- CaO6SrZr2 in Imm2, under 20 GPa: DFT-LDA (remark: without LO-TO splitting) ω_max(Γ) 893 cm⁻¹
- ZrS2, sheet: r2SCAN meta-GGA (remark: without LO-TO splitting) ω_max(Γ) 348 cm⁻¹
- AlCTiW in R3m: PW91 (remark: without LO-TO splitting) ω_max(Γ) 690 cm⁻¹
- WS2, sheet: SevenNet-0 (machine-learned potential) (remark: without LO-TO splitting) ω_max(Γ) 405 cm⁻¹
- CdO in P4_2/mnm: PBE+D3(BJ) (remark: without LO-TO splitting) ω_max(Γ) 478 cm⁻¹ [experiment: CdO (rocksalt, Fm-3m): highest zone-centre phonon 262 cm⁻¹ (infrared measurements)]
- Ag4Bi3Sb in P-6m2: MACE-MPA-0 (machine-learned potential) (remark: without LO-TO splitting) ω_max(Γ) 150 cm⁻¹
- CoNa2NiO4 in P-3m1: SevenNet-0 (machine-learned potential) (remark: without LO-TO splitting) ω_max(Γ) 416 cm⁻¹
- Ge3Hf3N8 in P-6: PET-OMat-S (machine-learned potential) (remark: without LO-TO splitting) ω_max(Γ) 835 cm⁻¹
- ordered Hg0.5Zn0.5Te in P-4m2: DFT (PBEsol) (remark: without LO-TO splitting) ω_max(Γ) 173 cm⁻¹
- cubic perovskite CaO3Sn in Pm-3m: DFT (PBEsol) (remark: without LO-TO splitting) ω_max(Γ) 741 cm⁻¹
- rock-salt PbTe, +2.4% strain along the [001] axis, no transverse cell relaxation: r2SCAN meta-GGA (remark: without LO-TO splitting) ω_max(Γ) 28 cm⁻¹ [experiment: unstrained PbTe (Fm-3m): highest zone-centre phonon 31.7 cm⁻¹ (a transverse optical mode, at 300 K)]
- TiNb7N8 in P2/m: PET-OMat-S (machine-learned potential) (remark: without LO-TO splitting) ω_max(Γ) 553 cm⁻¹
- Si-III: WC (remark: without LO-TO splitting) ω_max(Γ) 455 cm⁻¹ [experiment: Si (Fd-3m): highest zone-centre phonon 521 cm⁻¹ (at room temperature, by Raman spectroscopy)]
- Cu2Ni in I4/mmm, under biaxial strain of +1.6% in the (001) plane: DFT (PBE) (remark: without LO-TO splitting) ω_max(Γ) 240 cm⁻¹
- perovskite BaO3Sn: vdW-DF2 (remark: without LO-TO splitting) ω_max(Γ) 526 cm⁻¹ [experiment: highest zone-centre phonon 723 cm⁻¹ (cubic perovskite, single crystal, LO3 mode, flux-grown, far-IR spectroscopy)]
- MoS2Se2W in P-6m2, under biaxial strain of +3% in the (0001) plane: PBE+D3(BJ) (remark: without LO-TO splitting) ω_max(Γ) 439 cm⁻¹